Q: What does PBEsol give for Pt$_2$CuGa (P4/mmm, tetragonal)?
A: The lowest ω$_{opt}$(Γ) (< 0 if imaginary) is 85.41 cm-1.

Q: What does PBEsol give for Cd$_2$GeSiBi$_4$ (I$\bar{4}$, tetragonal)?
A: The bulk elastic modulus is 41 GPa.

Q: What does WC give for Fe$_2$CuAl$_3$ (P4/mmm, tetragonal) (uniaxial strain ε = +0.75% along [110])?
A: The magnetic moment per atom is 0.03 μ_B/atom.

Task: estimate the AM05 result for CsKHgO2 (I4mm).
Answer: average electron effective mass 0.80 m_0

Q: What does LDA give for Tl$_2$O$_2$ClI (Pmm2, orthorhombic) (+3.6% (001) biaxial strain)?
A: The calculated energy gap is 0.00 eV.

Q: What does PBEsol give for Mg$_3$Cd$_2$ZnTe$_6$ (P3m1, trigonal)?
A: The average electron effective mass is 0.12 m_0.

Q: What does HISS give for Pb4Zn2SnTe7 (R3m)?
A: The calculated energy gap is 0.00 eV.

Task: estimate the r2SCAN result for TiNbNi (I4mm, tetragonal).
Answer: ΔH$_f$ -0.18 eV per atom

Q: What does PBEsol give for Hf3TiCN3 (Immm)?
A: The bulk elastic modulus is 274 GPa.

Task: estimate the r2SCAN result for Pb$_3$HgSn$_2$S$_6$ (C2/m, monoclinic).
Answer: calculated energy gap 0.55 eV

Task: estimate the HSE06 result for MgBi$_4$O$_8$ (P$\bar{1}$, triclinic).
Answer: lowest ω$_{opt}$(Γ) (< 0 if imaginary) 27.33 cm-1

Task: estimate the OFR2 result for Mo$_2$W$_5$ (R$\bar{3}$m, rhombohedral).
Answer: electronic density of states near the Fermi level (within about 0.2 eV) 0.479 states/eV per atom

Q: What does HSE06 give for ZrO$_2$ (C2/m, monoclinic)?
A: The average distance from Zr to its 6 nearest neighbors is 2.116 angstrom.

Q: What does EV93 give for YAlPAs (P3m1)?
A: The harmonic mean of the directional hole effective masses is 1.712 m_0.

Q: What does r2SCAN give for Ba2CuSi (R3m) (on the lattice of Ba2PtSi) (remark: doubtful: two programs disagree under PBEsol)?
A: The ρ$_{0λ}$ averaged over transport directions is 30.54 10⁻¹⁶ Ω m² and the in-plane ρ$_0$ × λ (⊥ c) is 24.71 10⁻¹⁶ Ω m².

Task: estimate the PBEsol result for PtCd$_2$In (P4/mmm, tetragonal) (remark: without LO-TO splitting).
Answer: top zone-centre optical mode 160 cm-1

Task: estimate the r2SCAN result for ScGa3InN5 (Imm2) (remark: doubtful: the cell and its end members may not have kept one structure).
Answer: mixing energy relative to Sc$_4$InN$_5$ and Ga$_4$InN$_5$ in the Immm structure 27.06 meV atom⁻¹

Q: What does DD-RSH-CAM give for Na$_2$CdO$_2$ (I4/mmm, tetragonal)?
A: The calculated direct band gap is 4.105 eV.

Q: What does WC give for cubic VFeSb (uniaxial strain ε = +1% along [001])?
A: The strain energy is 1.100 meV atom⁻¹ and the uniaxial normal stress (compression negative) is 2.344 GPa.

When BCl3 (P63/m) at ambient pressure is measured, a = 6.08, c = 6.55 Å (diffraction). When BCl3 (hexagonal, P63) at ambient pressure is measured, the density is 1.8 g/cm³ (calculated from crystal structure).
Q: What does HSE06+D3 give for BCl$_3$ (P6$_3$/m, hexagonal) (3 GPa)?
A: The a is 5.758 angstrom, the c is 6.045 angstrom, the crystal density is 2.242 g/cm^3, the mean distance to the closest neighbouring atom is 1.725 angstrom, the minimum distance from B to its nearest neighbors is 1.725 angstrom and the maximum first-shell bond length around boron is 1.725 angstrom.

Q: What does rMS-RPBEl give for C15b HfNi$_5$?
A: The magnetic moment per atom is 0.23 μ_B/atom.

Q: What does r2SCAN give for Cu$_2$Hg$_2$In$_2$Te$_3$S$_3$ (P1, triclinic)?
A: The ΔH$_f$ is -0.38 eV per atom.

Task: estimate the HSE06 result for Y$_2$VPt$_3$ (R$\bar{3}$m, rhombohedral).
Answer: calculated energy gap 0.00 eV

Task: estimate the PBEsol result for Lu$_2$AsBi (R$\bar{3}$m, rhombohedral).
Answer: lowest ω$_{opt}$(Γ) (< 0 if imaginary) 87.34 cm-1

Q: What does HSE12s give for HfSSe (P3m1, trigonal) (-1.5% (0001) biaxial strain)?
A: The calculated energy gap is 1.15 eV.

Q: What does WC give for CaMgAgAuGa (C222$_1$, orthorhombic)?
A: The atomic volume is 21.0 Å³/atom.

Task: estimate the SevenNet-l3i5 (machine-learned potential) result for Sr$_2$RuGa (R3m, rhombohedral).
Answer: lowest ω$_{opt}$(Γ) (< 0 if imaginary) 61.03 cm-1

In the lab, unstrained YVO4 (I41/amd) shows an optical gap of 4.0 eV (absorption edge, approximate).
Q: What does DD-r2SCANH give for YVO$_4$ (I4$_1$/amd, tetragonal) (-1.5% (001) biaxial strain)?
A: The calculated direct band gap is 5.513 eV.

Experiment gives MgSe (zincblende, F-43m) a band gap of 4.0 eV.
Q: What does HSE06 give for NaCl-type MgSe?
A: The calculated energy gap is 2.65 eV.

Task: estimate the PBEsol+DMFT result for WV (Pm$\bar{3}$m, cubic).
Answer: largest long-lived d-shell local moment in the paramagnetic state 0.095 μ_B, largest instantaneous d-shell magnetic moment 1.779 μ_B and m*/m$_{band}$ 1.116

Task: estimate the PBEsol result for Cu$_2$GaAlSe$_4$ (I$\bar{4}$, tetragonal) ([110], [001] shear strain component = +1.8%).
Answer: lowest ω$_{opt}$(Γ) (< 0 if imaginary) 62.34 cm-1

Task: estimate the PBEsol result for Hf4Nb4NiPd3 (I4mm).
Answer: atomic volume 17.3 Å³/atom